GGA-PBEsol run on MgSc2N (P63/mmc), -1.5% biaxial strain in the (0001) plane finished: calculated bandgap energy = 0.00 eV
HSE06 hybrid DFT run on triclinic Nb1 O6 Pb1 Ta1 (P-1, triclinic), P-1 site ordering, fraction of unlike pairs = 33% finished: calculated bandgap energy = 4.03 eV
r2SCAN meta-GGA run on ZnTe (F-43m), +3.38% shear strain between [110] and [001] finished: CBM effective mass = 0.11 mₑ; vs measured: unstrained ZnTe (cubic, F-43m): electron mass 0.122 m_e
LAK run on monoclinic Mo2 Nb1 W4 (Cm, monoclinic), (001) plane strained biaxially by +3% finished: calculated bandgap energy = 0.00 eV
HSE06 hybrid DFT run on orthorhombic K1 S6 U2 (Immm, orthorhombic) finished: largest local magnetic moment (spin contribution) = 1.802 μ_B
r²SCAN+D3(BJ) run on triclinic C18H10Cl2O2Se2 (P-1, triclinic) (remark: doubtful) finished: CBM effective mass = 5.34 mₑ
r2SCAN meta-GGA run on TaTi3Bi2P2 (P3m1) finished: cell volume per atom = 18.9 Å³/atom
GGA-PBEsol run on KLiCdS2 (C2/m) finished: ε(0) = 9.4
r2SCAN meta-GGA run on Co2NiSn (P4/mmm) (remark: doubtful: it relaxed to a cell whose proportions differ from the given one's by over 8%) finished: cell volume per atom = 13.1 Å³/atom
r2SCAN meta-GGA run on orthorhombic Al3 Ca4 Rh1 (Pmm2, orthorhombic) finished: calculated bandgap energy = 0.00 eV
MACE-MPA-0 (machine-learned potential) run on rhombohedral Al3 Ni1 Ti2 (R-3m, rhombohedral), using the Hf2NiAl3 cell parameters finished: elastic stiffness coefficient c44 = 58.28 GPa, Hill-averaged Poisson ratio = 0.171, polycrystalline longitudinal sound velocity = 6.139 km s⁻¹, vt (polycrystal) = 3.869 km s⁻¹, Debye temperature from elastic constants = 499.1 K
GGA-PBEsol run on hexagonal As2 Ni1 Zr2 (P63/mmc, hexagonal) finished: heat of formation = -1.10 eV/atom
GGA-PBEsol run on double perovskite Ba2CdWO6 (Fm-3m), at 12 GPa (remark: doubtful) finished: minimum optical phonon frequency ω_min at the Γ point (imaginary modes negative) = -127.4 cm^-1
r²SCAN+D3(BJ) run on monoclinic Cu1 I6 Pt1 (C2/m, monoclinic) finished: cell volume per atom = 32.9 Å³/atom
r2SCAN meta-GGA run on FeCo4Ga5 (P4/mmm) (remark: doubtful) finished: 589 nm reflectivity = 47.71 %, refractive index at a wavelength of 589 nm = 2.844, optical extinction coefficient at a wavelength of 193 nm = 3.033
HSE06 hybrid DFT run on orthorhombic Cu1 Pt1 Ru1 Ta1 (Pmmm, orthorhombic) finished: calculated bandgap energy = 0.00 eV
GGA-PBEsol run on MoRh4 (I4/mmm) finished: heat of formation = -0.09 eV/atom
PET-OMat-S+D3(BJ) (machine-learned potential) run on HgCoC4N4Se4 (I-4) (remark: doubtful: it relaxed to a cell whose proportions differ from the given one's by over 8%) finished: cell volume per atom = 21.0 Å³/atom; vs measured: volume 21.00 Å³/atom (213 K, diffraction)
r²SCAN+rVV10 run on tetragonal GeSe2 (germanium diselenide) (P41212, tetragonal) finished: Voigt–Reuss–Hill shear modulus = 15.53 GPa, Young's modulus (Voigt–Reuss–Hill average) = 38.63 GPa, elastic stiffness coefficient c11 = 60.93 GPa, elastic stiffness coefficient c12 = 2.24 GPa, elastic stiffness coefficient c13 = 19.39 GPa; vs measured: GeSe2 (amorphous): shear modulus 11 GPa, Young's modulus 27.5 GPa
GGA-PBEsol run on rhombohedral Al1 As1 In4 P4 (R3m, rhombohedral) finished: directional harmonic mean hole mass ⟨1/mh*⟩⁻¹ = 0.137 mₑ
BEEF-vdW run on Ta6V2Pd (Immm), +1% uniaxial strain along [010] finished: cell volume per atom = 17.0 Å³/atom
r²SCAN+rVV10 run on monoclinic Pt1 Se4 Zr1 (P2/m, monoclinic) finished: calculated bandgap energy = 0.26 eV
GGA-PBEsol run on cubic Al1 Co4 W1 (F-43m, cubic) finished: cell volume per atom = 11.5 Å³/atom
PBEsol+D3(BJ) run on Ca2MgAg4In3 (P-4m2) (remark: doubtful: it includes the strain energy of another functional's geometry) finished: heat of formation = -0.22 eV/atom